First-principles data

Compound	Space group	System	experimental value	Method	Remark	Result
orthorhombic BaS<sub>3</sub>	#18	La<sub>Ba</sub> (10-fold site), substituted fraction x = 1/8	-	optPBE-vdW	-	maximum spin magnetic moment on a single atom 0.069 Bohr magnetons
zinc-blende GaN	#216	Cl<sub>N</sub>, substituted fraction x = 1/16	-	r2SCAN+D4	-	maximum spin magnetic moment on a single atom 0.000 Bohr magnetons
Co2V2O7	C2/m	(010) surface, 8.5 Å film	-	r2SCAN	doubtful: the cell isn't fully relaxed	maximum spin magnetic moment on a single atom 2.580 Bohr magnetons
CsLiCdO2	C2/m	neutral H interstitial, 30-atom cell	-	mTASK	-	maximum spin magnetic moment on a single atom 0.082 Bohr magnetons
rhombohedral CsReCl<sub>6</sub>	#148	(11-20) surface plane, 4.7 Å slab	-	PBEsol	-	maximum spin magnetic moment on a single atom 1.236 Bohr magnetons
MoInO4	P21/c	(001) surface, 3.6 Å film	-	PBEsol	doubtful: differences from other cells or methods may come from unequal k-meshes, smearings or other settings	maximum spin magnetic moment on a single atom 0.461 Bohr magnetons
rhombohedral CoPtF<sub>6</sub>	#148	(10-10) surface plane, 5.8 Å slab	-	r2SCAN	-	maximum spin magnetic moment on a single atom 2.952 Bohr magnetons
triclinic LuSc<sub>5</sub>IrO<sub>12</sub>	#1	-	-	r2SCAN+D3(BJ)	-	maximum spin magnetic moment on a single atom 1.345 Bohr magnetons; alloy formation enthalpy from the R-3 parent compounds Sc<sub>6</sub>IrO<sub>12</sub> and Lu<sub>6</sub>IrO<sub>12</sub> 3.288 meV atom⁻¹
triclinic KCr<sub>3</sub>O<sub>8</sub>	#2	-	-	r2SCAN	-	maximum spin magnetic moment on a single atom 2.382 Bohr magnetons
tetragonal CsCuF<sub>3</sub>	#127	(101) surface plane, 10.0 Å slab	-	PBEsol	-	maximum spin magnetic moment on a single atom 0.592 Bohr magnetons
rhombohedral CoSnF<sub>6</sub>	#148	(10-10) surface plane, 6.0 Å slab	-	HSE12	-	maximum spin magnetic moment on a single atom 2.713 Bohr magnetons
RaCuB2O5	C2	-	-	TASK	-	maximum spin magnetic moment on a single atom 0.658 Bohr magnetons
monoclinic MoOCl<sub>3</sub>	#14	-	-	LDA	-	maximum spin magnetic moment on a single atom 0.777 Bohr magnetons
monoclinic NpSe<sub>3</sub>	#11	nanosheet, 1 layer thick	-	HSEsol	-	maximum spin magnetic moment on a single atom 3.093 Bohr magnetons
tetragonal GdBi<sub>2</sub>O<sub>4</sub>Cl	#123	-	-	PBEsol	-	maximum spin magnetic moment on a single atom 6.819 Bohr magnetons
CdCo2F6	P-31m	-	-	PBEsol	-	maximum spin magnetic moment on a single atom 2.619 Bohr magnetons
tetragonal CaNiO<sub>3</sub>	#140	(100) surface plane, 5.0 Å slab	-	HSEsol	-	maximum spin magnetic moment on a single atom 0.670 Bohr magnetons
monoclinic LiCoPO<sub>4</sub>	#15	-	LiCoPO4 (olivine, orthorhombic, Pnma): ordered moment 3.54 μB (single crystal, for Co, 2 K, single-crystal neutron diffraction)	GAM	-	maximum spin magnetic moment on a single atom 2.639 Bohr magnetons
rhombohedral MnPt<sub>3</sub>O<sub>8</sub>	#166	nanosheet, 2L	-	GAM	not the ground state	maximum spin magnetic moment on a single atom 3.192 Bohr magnetons
Sr3Cr2O8	R-3m	neutral N interstitial, 26-atom cell	-	PBEsol	doubtful: differences from other cells or methods may come from unequal k-meshes, smearings or other settings	maximum spin magnetic moment on a single atom 0.387 Bohr magnetons
GaAlAs2	P3m1	neutral Al vacancy (site 2 of 3), 48-atom cell	-	PBEsol+D3(BJ)	-	maximum spin magnetic moment on a single atom 0.182 Bohr magnetons
Sr2IrO3	-	(100) film, about 7 Å thick (on the ordered crystal's own axes), with Co for the outermost Ir	-	PBEsol	-	maximum spin magnetic moment on a single atom 1.825 Bohr magnetons
Pb<sub>2</sub>RuBiO<sub>6</sub>	-	slab cut parallel to the (001) plane, thickness ≈ 8 Å, indices referred to the ordered cell, Sn substituted for the outermost Pb	-	HSE06	-	maximum spin magnetic moment on a single atom 1.514 Bohr magnetons
IrF4	Fdd2	(100) surface, 11.7 Å film	-	r2SCAN	-	maximum spin magnetic moment on a single atom 1.423 Bohr magnetons